Crystal	Symmetry	Case	Theory	Remark	Result	observed
Mo<sub>3</sub>W<sub>3</sub>Cs<sub>2</sub>Se<sub>3</sub>S<sub>3</sub>	#174	-	r2SCAN+rVV10	-	theoretical density 6.96 g/cc; atomisation energy per atom 5.24 eV per atom	-
CuZr<sub>2</sub>Sb<sub>3</sub>	#115	-	r²SCAN	-	volume 22 Å³ per atom	volume 22.51 Å³/atom (diffraction)
Bi4Se3S3	Pmc21	(010) surface	r2SCAN+rVV10	-	surface energy 0.5 J m-2	-
Sc<sub>3</sub>S<sub>4</sub>	#139	-	G₀W₀@r2SCAN	-	hot-electron lifetime at 2 eV (G0W0) 2.5 fs; electron IMFP at 2 eV (G0W0) 0.6 nm; electron IMFP at 5 eV (G0W0) 0.5 nm; G0W0 hole lifetime at 2 eV 17.3 fs; hole IMFP at 2 eV (G0W0) 4.1 nm	-
SnCaNaCl<sub>3</sub>F<sub>2</sub>	#8	-	r²SCAN	-	formation energy -2.4 eV per atom	-
CuAsTeSe	#12	-	r2SCAN+rVV10	-	theoretical energy band gap 0.2 eV	-
K3MoO4	P-1	-	r2SCAN+U	the magnetic order is undecided	largest atomic magnetic moment 0.46 Bohr magnetons; magnetic polarization J 0.08 T; energy gain of the FM state over the most stable alternative spin configuration 0.0 meV per magnetic atom	-
cubic BAs	-	temperature: 300, mass of: B, mass: 27.0	Boltzmann equation in r2SCAN+rVV10, with B's mass set to 27	-	Tr(κ<sub>ph</sub>)/3 at T = 300 K from the phonon Boltzmann equation at the r2SCAN level, with one atomic species assigned a different mass 214.54 W/m·K; maximum directional κ<sub>L</sub> at 300 K from the r2SCAN phonon Boltzmann transport equation with one element's mass modified 214.54 W/m·K; κ<sub>lat</sub> along the lowest-conductivity axis (T = 300 K, BTE, r²SCAN, mass of one atomic species changed) 214.54 W/m·K; κ<sub>L</sub>,max/κ<sub>L</sub>,min at 300 K (r²SCAN, BTE, mass of one element modified) 1.00; mean phonon thermal conductivity of the isotopically pure crystal at 300 K from the Boltzmann transport equation in r2SCAN, with the mass of one element altered 238.33 W/m·K; average phonon linewidth-to-frequency ratio at 300 K from the r2SCAN Boltzmann transport equation with the mass of one element modified 0.18 %	-
cubic perovskite BaRuO3	Pm-3m	-	r²SCAN	-	volume 13 Å³ per atom	BaRuO3 (R-3m): volume 13.78 Å³/atom (diffraction)
AlInMgS<sub>4</sub>	#82	bands: hse06, direction: fastest, kelvin: 300, field: 100, length: 50	ensemble Monte Carlo (on r2SCAN's valleys corrected by HSE06)	-	average electron velocity over the first 50 nm at 100 kV/cm 1.18 10⁷ cm/s; electron mobility parallel to the electric field (Monte Carlo) 220 cm²/(V s)	-
Re<sub>4</sub>TiN<sub>3</sub>	#194	-	r²SCAN	-	theoretical density 15.85 g/cc; energy above the convex hull of competing phases 61 meV/atom; atomisation energy per atom 6.66 eV per atom; DOS(E<sub>F</sub>) 0.29 per eV per atom	-
GaLaBa<sub>2</sub>TeSe<sub>4</sub>	#46	gap: HSE06, wavelength: 248, period: 100, width: 30, height: 150	Meep, on r2SCAN with the gap of HSE06	-	wire-grid polarizer extinction ratio at 248 nm 47.9 dB; wire-grid transmittance T at λ = 248 nm 39 %	-